At the r2SCAN+U level, hexagonal InMnO₃ [No. 185] shows a high-frequency edge of the phonon DOS of 732 cm-1, a DOS-weighted average phonon frequency ωav of 347 cm-1, a TD derived from the average phonon frequency of 666 K, a largest gap in the vibrational density of states (VDOS) of 0 cm-1, a zero-point vibrational energy of 64.6 meV atom⁻¹ and a cV(298 K) of 0.445 J/g·K.
At the r2SCAN+rVV10 level, HfS₂ [No. 166] shows a high-frequency edge of the phonon DOS of 340 cm-1, a DOS-weighted average phonon frequency ωav of 213 cm-1, a TD derived from the average phonon frequency of 409 K, a largest gap in the vibrational density of states (VDOS) of 0 cm-1, a zero-point vibrational energy of 39.6 meV atom⁻¹ and a cV(298 K) of 0.278 J/g·K.
At the DFT (r2SCAN) level, CuAgSr₂O₄ [No. 123] (remark: may be too low, without LO-TO splitting) shows a high-frequency edge of the phonon DOS of 552 cm-1.
According to DFT (r2SCAN), ErBi2O4Br [P4/mmm] has a high-frequency edge of the phonon DOS of 590 cm-1, a DOS-weighted average phonon frequency ωav of 254 cm-1, a TD derived from the average phonon frequency of 486 K, a largest gap in the vibrational density of states (VDOS) of 0 cm-1, a zero-point vibrational energy of 47.2 meV atom⁻¹ and a cV(298 K) of 0.234 J/g·K.
At the DFT (r2SCAN) level, K2LiBO3 [C2] shows a high-frequency edge of the phonon DOS of 1335 cm-1, a frequency of the highest longitudinal optical (LO) mode at the Γ point of 1335 cm-1, a DOS-weighted average phonon frequency ωav of 415 cm-1, a TD derived from the average phonon frequency of 797 K, a largest gap in the vibrational density of states (VDOS) of 250 cm-1 and a zero-point vibrational energy of 77.3 meV atom⁻¹.
At the DFT (r2SCAN) level, ScCuF₅ [No. 15] shows a high-frequency edge of the phonon DOS of 707 cm-1, a frequency of the highest longitudinal optical (LO) mode at the Γ point of 707 cm-1, a DOS-weighted average phonon frequency ωav of 283 cm-1, a TD derived from the average phonon frequency of 543 K, a largest gap in the vibrational density of states (VDOS) of 0 cm-1 and a zero-point vibrational energy of 52.7 meV atom⁻¹.
At the r2SCAN+U level, CoMgF₆ [No. 148] shows a high-frequency edge of the phonon DOS of 711 cm-1, a frequency of the highest longitudinal optical (LO) mode at the Γ point of 711 cm-1, a DOS-weighted average phonon frequency ωav of 341 cm-1, a TD derived from the average phonon frequency of 654 K, a largest gap in the vibrational density of states (VDOS) of 48 cm-1 and a zero-point vibrational energy of 63.4 meV atom⁻¹.
According to DFT (r2SCAN), Gd2Hf2O7 [C2/m] has a high-frequency edge of the phonon DOS of 893 cm-1, a frequency of the highest longitudinal optical (LO) mode at the Γ point of 893 cm-1, a DOS-weighted average phonon frequency ωav of 320 cm-1, a TD derived from the average phonon frequency of 613 K, a largest gap in the vibrational density of states (VDOS) of 83 cm-1 and a zero-point vibrational energy of 59.4 meV atom⁻¹.
According to r2SCAN+rVV10, Cd2Br3F [C2/m] has a high-frequency edge of the phonon DOS of 337 cm-1, a frequency of the highest longitudinal optical (LO) mode at the Γ point of 337 cm-1, a DOS-weighted average phonon frequency ωav of 130 cm-1, a TD derived from the average phonon frequency of 250 K, a largest gap in the vibrational density of states (VDOS) of 30 cm-1 and a zero-point vibrational energy of 24.2 meV atom⁻¹.
According to DFT (r2SCAN), LaAu3Sc4O12 [Im-3] has a high-frequency edge of the phonon DOS of 651 cm-1, a frequency of the highest longitudinal optical (LO) mode at the Γ point of 651 cm-1, a DOS-weighted average phonon frequency ωav of 347 cm-1, a TD derived from the average phonon frequency of 666 K, a largest gap in the vibrational density of states (VDOS) of 29 cm-1 and a zero-point vibrational energy of 64.6 meV atom⁻¹.
According to r2SCAN+rVV10, ordered Ba₃As₀.₅P₁.₅ [No. 146] has a high-frequency edge of the phonon DOS of 243 cm-1, a frequency of the highest longitudinal optical (LO) mode at the Γ point of 243 cm-1, a DOS-weighted average phonon frequency ωav of 112 cm-1, a TD derived from the average phonon frequency of 215 K, a largest gap in the vibrational density of states (VDOS) of 22 cm-1 and a zero-point vibrational energy of 20.8 meV atom⁻¹.
According to r2SCAN+rVV10, ordered Mg₀.₅Zn₀.₅Se [No. 31] has a high-frequency edge of the phonon DOS of 338 cm-1, a frequency of the highest longitudinal optical (LO) mode at the Γ point of 338 cm-1, a DOS-weighted average phonon frequency ωav of 173 cm-1, a TD derived from the average phonon frequency of 333 K, a largest gap in the vibrational density of states (VDOS) of 55 cm-1 and a zero-point vibrational energy of 32.3 meV atom⁻¹.
At the DFT (r2SCAN) level, Ca₅As₄P₄ [No. 12] shows a high-frequency edge of the phonon DOS of 476 cm-1, a frequency of the highest longitudinal optical (LO) mode at the Γ point of 475 cm-1, a DOS-weighted average phonon frequency ωav of 198 cm-1, a TD derived from the average phonon frequency of 380 K, a largest gap in the vibrational density of states (VDOS) of 69 cm-1 and a zero-point vibrational energy of 36.9 meV atom⁻¹.
According to r2SCAN+rVV10, Bi₂Te₃ [No. 160] has a high-frequency edge of the phonon DOS of 147 cm-1, a DOS-weighted average phonon frequency ωav of 82 cm-1, a TD derived from the average phonon frequency of 157 K, a largest gap in the vibrational density of states (VDOS) of 0 cm-1, a zero-point vibrational energy of 15.2 meV atom⁻¹ and a cV(298 K) of 0.153 J/g·K. Measurements on Bi2Te3 (R-3m) find a Debye temperature of 165 K (from elastic constants, ultrasound).
According to DFT (r2SCAN), Nb₂TaO₆ [No. 136] (remark: has imaginary modes; may be too low, without LO-TO splitting) has a high-frequency edge of the phonon DOS of 841 cm-1.
According to DFT (r2SCAN), In₂Mg₅ [No. 72] has a high-frequency edge of the phonon DOS of 280 cm-1, a DOS-weighted average phonon frequency ωav of 152 cm-1, a TD derived from the average phonon frequency of 292 K, a largest gap in the vibrational density of states (VDOS) of 6 cm-1, a zero-point vibrational energy of 28.3 meV atom⁻¹ and a cV(298 K) of 0.472 J/g·K.
At the DFT (r2SCAN) level, Cu₂Sr₂O₅ [No. 55] (remark: may be too low, without LO-TO splitting) shows a high-frequency edge of the phonon DOS of 599 cm-1.
According to DFT (r2SCAN), CaB₂S₄ [No. 60] has a high-frequency edge of the phonon DOS of 1003 cm-1, a DOS-weighted average phonon frequency ωav of 351 cm-1, a TD derived from the average phonon frequency of 673 K, a largest gap in the vibrational density of states (VDOS) of 283 cm-1, a zero-point vibrational energy of 65.3 meV atom⁻¹ and a cV(298 K) of 0.704 J/g·K.
At the DFT (r2SCAN) level, In₃Au₂PdSc₃ [No. 189] shows a high-frequency edge of the phonon DOS of 244 cm-1, a DOS-weighted average phonon frequency ωav of 133 cm-1, a TD derived from the average phonon frequency of 256 K, a largest gap in the vibrational density of states (VDOS) of 0 cm-1, a zero-point vibrational energy of 24.8 meV atom⁻¹ and a cV(298 K) of 0.220 J/g·K.
According to r2SCAN+rVV10, HgCs₂O₂ [No. 139] has a high-frequency edge of the phonon DOS of 686 cm-1, a frequency of the highest longitudinal optical (LO) mode at the Γ point of 686 cm-1, a DOS-weighted average phonon frequency ωav of 170 cm-1, a TD derived from the average phonon frequency of 326 K, a largest gap in the vibrational density of states (VDOS) of 334 cm-1 and a zero-point vibrational energy of 31.6 meV atom⁻¹.
According to r2SCAN+U, Sr3Cr(BO3)3 [R-3] has a high-frequency edge of the phonon DOS of 1351 cm-1, a frequency of the highest longitudinal optical (LO) mode at the Γ point of 1333 cm-1, a DOS-weighted average phonon frequency ωav of 486 cm-1, a TD derived from the average phonon frequency of 932 K, a largest gap in the vibrational density of states (VDOS) of 247 cm-1 and a zero-point vibrational energy of 90.4 meV atom⁻¹.
At the r2SCAN+rVV10 level, SnHPO₃ [No. 9] shows a high-frequency edge of the phonon DOS of 2455 cm-1, a frequency of the highest longitudinal optical (LO) mode at the Γ point of 2455 cm-1, a DOS-weighted average phonon frequency ωav of 593 cm-1, a TD derived from the average phonon frequency of 1137 K, a largest gap in the vibrational density of states (VDOS) of 1294 cm-1 and a zero-point vibrational energy of 110.3 meV atom⁻¹.
According to r2SCAN+U, Ni₃Mg₅O₈ [No. 166] has a high-frequency edge of the phonon DOS of 671 cm-1, a frequency of the highest longitudinal optical (LO) mode at the Γ point of 662 cm-1, a DOS-weighted average phonon frequency ωav of 373 cm-1, a TD derived from the average phonon frequency of 716 K, a largest gap in the vibrational density of states (VDOS) of 0 cm-1 and a zero-point vibrational energy of 69.5 meV atom⁻¹.
At the r2SCAN+rVV10 level, Y₂Te₃ [No. 12] shows a high-frequency edge of the phonon DOS of 205 cm-1, a frequency of the highest longitudinal optical (LO) mode at the Γ point of 204 cm-1, a DOS-weighted average phonon frequency ωav of 112 cm-1, a TD derived from the average phonon frequency of 216 K, a largest gap in the vibrational density of states (VDOS) of 0 cm-1 and a zero-point vibrational energy of 20.9 meV atom⁻¹.